{"formula": "orthorhombic NaMg", "sg": "Pmmn, orthorhombic", "xc": "MACE-MPA-0 (machine-learned potential)", "atomic volume [Å³/atom]": 28.0}
{"formula": "monoclinic TiCo₄Ni₃Si₄", "sg": "Pm, monoclinic", "xc": "PET-OMat-S (machine-learned potential)", "E_f [eV per atom]": -0.48}
{"formula": "rhombohedral Sr₂LaTaO₆", "sg": "R3̄, rhombohedral", "xc": "DFT (PBEsol)", "electron effective mass m* [m_e]": 0.67}
{"formula": "rutile TiO2", "sg": "P42/mnm", "case": "-0.75% biaxial strain in the (100) plane", "xc": "GFN1-xTB (tight binding)", "atomic volume [Å³/atom]": 9.2, "observed": "unstrained TiO2 (P42/mnm): volume 10.41 Å³/atom (diffraction)"}
{"formula": "hexagonal chromium disilicide", "xc": "hybrid DFT (HSE06)", "theoretical minimum direct energy gap [eV]": 1.590, "observed": "smallest direct gap 0.67 eV (optical absorption)"}
{"formula": "trigonal Sb₃Al₃PAs₅", "sg": "P3m1, trigonal", "xc": "DFT-LDA", "E_f [eV per atom]": -0.01}
{"formula": "triclinic SiGe₃N₄O₂", "sg": "P1, triclinic", "case": "ε_[010] = +0.8%, uniaxial", "xc": "DFT (PBE)", "remark": "doubtful", "hole conductivity effective mass (directional harmonic mean) [m_e]": 2.507}
{"formula": "orthorhombic B₃N₂As", "sg": "Imm2, orthorhombic", "xc": "SCAN", "remark": "doubtful: it includes the strain energy of another functional's geometry", "E_f [eV per atom]": -0.31}
{"formula": "orthorhombic Co₄NiSi₁₀", "sg": "Immm, orthorhombic", "xc": "DFT (PBEsol)", "atomic volume [Å³/atom]": 12.6}
{"formula": "monoclinic PbSnO₂", "sg": "P2₁/m, monoclinic", "xc": "HSE06@PBE", "theoretical minimum direct energy gap [eV]": 2.747}
{"formula": "tetragonal PVO₄", "sg": "I4₁/a, tetragonal", "xc": "PET-OMAD-S (machine-learned potential)", "bulk elastic modulus [GPa]": 201}
{"formula": "orthorhombic PdPtGeSi", "sg": "Pmn2₁, orthorhombic", "xc": "PW91", "theoretical band gap E_g [eV]": 0.00}
{"formula": "cubic hafnia", "xc": "TPSS", "theoretical band gap E_g [eV]": 3.95, "observed": "HfO2 (amorphous): band gap 5.7 eV (electron energy loss spectroscopy)"}
{"formula": "half-Heusler yttrium platinum antimonide", "xc": "DFT-LDA", "remark": "doubtful: the gap is so narrow that the bands may be inverted", "hole conductivity effective mass (directional harmonic mean) [m_e]": 0.074}
{"formula": "orthorhombic Hg₂Zn₃SeTe₄", "sg": "Imm2, orthorhombic", "case": "(001) biaxial strain, ε = -1.5%", "xc": "Stillinger-Weber (force field)", "strain energy per atom [meV atom⁻¹]": 2.368, "average in-plane stress (σ_xx + σ_yy)/2 (tensile > 0) [GPa]": -0.856}
{"formula": "AgLi5AlSn", "sg": "R3m", "case": "-2.4% uniaxial strain along [0001]", "xc": "revPBE+D3(BJ)", "density of states within about 0.2 eV of the Fermi energy [states/eV per atom]": 0.312}
{"formula": "orthorhombic W₂Mo", "sg": "Fmmm, orthorhombic", "case": "+1.5% strain along the [010] axis, no transverse cell relaxation", "xc": "DFT (PBEsol)", "density of states within about 0.2 eV of the Fermi energy [states/eV per atom]": 0.503, "average electron speed at the Fermi level [10⁵ m/s]": 7.565, "strain energy per atom [meV atom⁻¹]": 5.360, "σ_uniaxial (tensile > 0) [GPa]": 7.501}
{"formula": "Hg2CdTe3", "sg": "C2", "case": "+1.2% biaxial strain in the (001) plane", "xc": "PET-MAD-S 1.6 (machine-learned potential)", "atomic volume [Å³/atom]": 33.7}
{"formula": "Li4PbSe2I2", "sg": "P4/mmm", "xc": "PBE+SOC", "remark": "doubtful: it includes the strain energy of another functional's geometry", "E_f [eV per atom]": -1.00}
{"formula": "tetragonal MnNi₃Al₂", "sg": "P4/mmm, tetragonal", "case": "-2.25% strain along the [100] axis, no transverse cell relaxation", "xc": "DFT (r2SCAN)", "density of states within about 0.2 eV of the Fermi energy [states/eV per atom]": 0.468, "spin polarisation near the Fermi level [%]": -24.93, "largest local spin magnetic moment μ_spin [μ_B]": 3.718}
{"formula": "Ti₃SnSe₈", "case": "ultrathin sheet, +2% in-plane biaxial strain", "xc": "DFT (PBE)", "electron work function [eV]": 5.54}
{"formula": "hexagonal TaWTe₄", "sg": "P6̄m2, hexagonal", "xc": "r²SCAN+rVV10", "density of states within about 0.2 eV of the Fermi energy [states/eV per atom]": 0.477}
{"formula": "zinc-blende cuprous chloride", "sg": "F4̄3m, cubic", "case": "(110) biaxial strain, ε = +0.75%", "xc": "DFT (PBE)", "frequency of the lowest Γ-point optical mode (negative values denote imaginary frequencies) [cm⁻¹]": 125.0}
{"formula": "orthorhombic TiC₃O₈", "sg": "Cmmm, orthorhombic", "xc": "DFT (PBEsol)", "remark": "doubtful", "hole conductivity effective mass (directional harmonic mean) [m_e]": 0.812}